Simulation summary

When hexagonal MgNiSc (P-62m) is calculated with DFT (PBEsol), the mean density of states in a window of roughly ±0.2 eV centred on E_F is 0.889 states/eV per atom, the G_VRH is 16.03 GPa, the VRH-averaged elastic modulus E is 45.21 GPa, the C11 is 98.47 GPa, the C12 is 82.01 GPa and the C13 is 74.26 GPa. When gamma′-tetracobalt nitride (+2.4% biaxial strain in the (001) plane) is calculated with DFT (r2SCAN), the mean density of states in a window of roughly ±0.2 eV centred on E_F is 0.932 states/eV per atom, the spin polarization around the Fermi energy is -79.11 %, the largest atomic spin magnetic moment is 2.115 Bohr magnetons, the energy relative to the unstrained structure is 15.67 meV per atom and the direction-averaged in-plane stress σ_ip (positive for tension) is 9.816 GPa. Experimentally, Co4N (Pm-3m) has an ordered moment of 1.48 μB (film, for Co, 300 K, XMCD).